Computed values

gamma-TaNO, (100) surface plane, 12.4 Å film; GGA-PBEsol; mean distance to the nearest neighbour 1.928 Å; distance between the film's outermost nuclei 10.89 Å; shortest distance between two atoms 1.884 Å
orthorhombic tridymite (silicon dioxide) (C222_1), (110) surface plane, 4.4 Å film; MACE-MPA-0+D3(BJ) (machine-learned potential); surface energy 0.69 J/m2 [measured: SiO2 (amorphous): mean surface energy 0.27 J/m² (surface enthalpy)]
Al2NP (R3m), neutral vacant P site, 28-atom cell; GGA-PBE; net spin moment of the cell 0.986 μB; largest spin moment on one atom 0.105 μB
diaspore (HAlO2) (Pnma), (010) surface, 7.1 Å film; GGA-PBEsol; distance between the film's outermost nuclei 6.207 Å; shortest distance between two atoms 1.018 Å
InAlNSb (R3m), neutral F interstitial, 28-atom cell, from the pure elements; LDA; formation energy -3.66 eV
zirconium tungsten nitride (ZrWN2) (P-6m2), (11-20) surface plane, 3.6 Å film; GGA-PBEsol; calculated band gap 0.00 eV
β-silicon nitride, Sb substituting for Si, 1 in 12; r²SCAN; calculated widest gap near the Fermi level 1.764 eV; calculated gap between filled and empty levels 0.077 eV [measured: undoped Si3N4 (amorphous): band gap 5.0 eV (stoichiometric)]
CoCu intermetallic (C2/m); GGA-PBE; formation energy 0.13 eV/atom
rubidium zinc nickel chloride (Rb2ZnNiCl6) (P-3), neutral vacant Cl site, 30-atom cell; r²SCAN; net spin moment of the cell 5 μB; largest spin moment on one atom 1.539 μB
boron thiophosphate (I-4), (100) surface plane, 13.2 Å film; PBE0@PBE; calculated band gap 3.86 eV [measured: bulk BPS4 (alloy, Ibam): band gap 3.3 eV (UV-vis-NIR spectroscopy)]
ZnCd5S2Se4 (R3); MACE-MPA-0 (machine-learned potential); elastic constant C44 13.39 GPa; highest zone-centre vibration of the computed cell 250.5 cm⁻¹; energy of mixing from Cd3SSe2 and Zn3SSe2 in the R3 structure 1.544 meV/atom; Poisson's ratio (Hill average) 0.344; longitudinal speed of sound in a polycrystal 3.611 km/s; transverse speed of sound in a polycrystal 1.761 km/s
Ga5AlP3As3 (Pm), neutral P vacancy (site 1 of 3), 24-atom cell, from the pure elements; MACE-MPA-0 (machine-learned potential); formation energy 2.98 eV